Computed values

Pd2Si [P-62m] by BEEF-vdW → average volume per atom 14.6 Å3/atom [experiment: volume 13.94 Å³/atom (diffraction)]
Mg₆InSn [P6̄m2, no. 187] by GGA-PBEsol → average volume per atom 22.1 Å3/atom
MoCo₂ [Cmcm, no. 63], at 5 GPa by HISS+SOC → average volume per atom 11.7 Å3/atom
BaAg₂GeSi [Fmm2, no. 42] by PET-OMAD-S (machine-learned potential) → average volume per atom 21.5 Å3/atom
VPd2 [Cmcm] by HSE06 hybrid DFT (remark: doubtful) → average volume per atom 15.1 Å3/atom [experiment: VPd2 (Immm): volume 14.18 Å³/atom (diffraction)]
Rb₂ZnSnTe₄ [I4̄2m, no. 121] by PET-OMAD-S (machine-learned potential) → average volume per atom 33.9 Å3/atom
VRhGe [F-43m] by r2SCAN meta-GGA → average volume per atom 15.9 Å3/atom
Ca₂Al₃ [Fdd2, no. 43] by optB86b-vdW → average volume per atom 24.0 Å3/atom
dicobalt silicide (Co₂Si) [Fm3̄m, no. 225], -1% biaxial strain in the (001) plane by PET-OMat-S (machine-learned potential) → average volume per atom 12.1 Å3/atom [experiment: unstrained Co2Si (Pnma): volume 10.89 Å³/atom (diffraction)]
TiIn₃ [I4/mmm, no. 139] by HSE06 hybrid DFT → average volume per atom 21.0 Å3/atom
Zn₃S₂Te [P3m1, no. 156] by GGA-PBEsol → average volume per atom 22.0 Å3/atom
Cd₂Hg₃Te₅ [R3m, no. 160], -1% biaxial strain in the (0001) plane by Stillinger-Weber (force field) → average volume per atom 33.4 Å3/atom
Ag₄C₂SO₅ [Pm, no. 6] by HSEsol → average volume per atom 14.1 Å3/atom
La₆As₃P [Cm, no. 8], +1.5% uniaxial strain along [100] by r2SCAN meta-GGA → average volume per atom 33.9 Å3/atom
Ga2TeSe [P-6m2] by PET-OMAD-S+D3(BJ) (machine-learned potential) → average volume per atom 25.3 Å3/atom
V4ZnC2P [P-6m2] by r2SCAN meta-GGA → average volume per atom 11.5 Å3/atom
SnGe [P6̄m2, no. 187], +1.5% uniaxial strain along [0001] by GFN1-xTB (tight binding) → average volume per atom 28.5 Å3/atom
VMo [Cmmm, no. 65] by GGA-PBEsol → average volume per atom 14.1 Å3/atom
BaPdSb [P6̄m2, no. 187] by r2SCAN+rVV10 → average volume per atom 29.7 Å3/atom
Sn4CGe3 [P-4m2] by rev-vdW-DF2 → average volume per atom 26.5 Å3/atom
Sn₂SSe₂Te [P3m1, no. 156] by r2SCAN+rVV10 → average volume per atom 27.0 Å3/atom
MnInNO [Pmc2₁, no. 26] by HSE06 hybrid DFT (remark: not the ground state) → average volume per atom 14.6 Å3/atom
Al₅P₃AsSb [R3m, no. 160] by HISS → average volume per atom 22.4 Å3/atom
NbRu₂Al [Fm3̄m, no. 225], +1.5% uniaxial strain along [111] by r2SCAN+rVV10 → average volume per atom 14.6 Å3/atom [experiment: unstrained NbRu2Al (Fm-3m): volume 14.43 Å³/atom (diffraction)]
LiSc₃Pd₄ [Im3̄m, no. 229] by GGA-PBEsol → average volume per atom 16.5 Å3/atom
Zr3TaC2N2 [R-3m], -3% biaxial strain in the (0001) plane by r2SCAN+D3(BJ)-ATM → average volume per atom 11.5 Å3/atom
CoPdNi₄ [Cmmm, no. 65] by GGA-PBEsol → average volume per atom 11.2 Å3/atom
LaScS₂ [P4/mmm, no. 123] by r2SCAN meta-GGA → average volume per atom 22.3 Å3/atom
Na2CaO2 [P-3m1] by GGA-PBEsol → average volume per atom 13.7 Å3/atom
InGaP₂ [Cmmm, no. 65] by GGA-PBEsol → average volume per atom 23.9 Å3/atom
VWIrPt [Pmmm] by DFT-LDA → average volume per atom 14.0 Å3/atom
Cd₃Sb₂ [P3̄m1, no. 164] by r2SCAN meta-GGA → average volume per atom 27.4 Å3/atom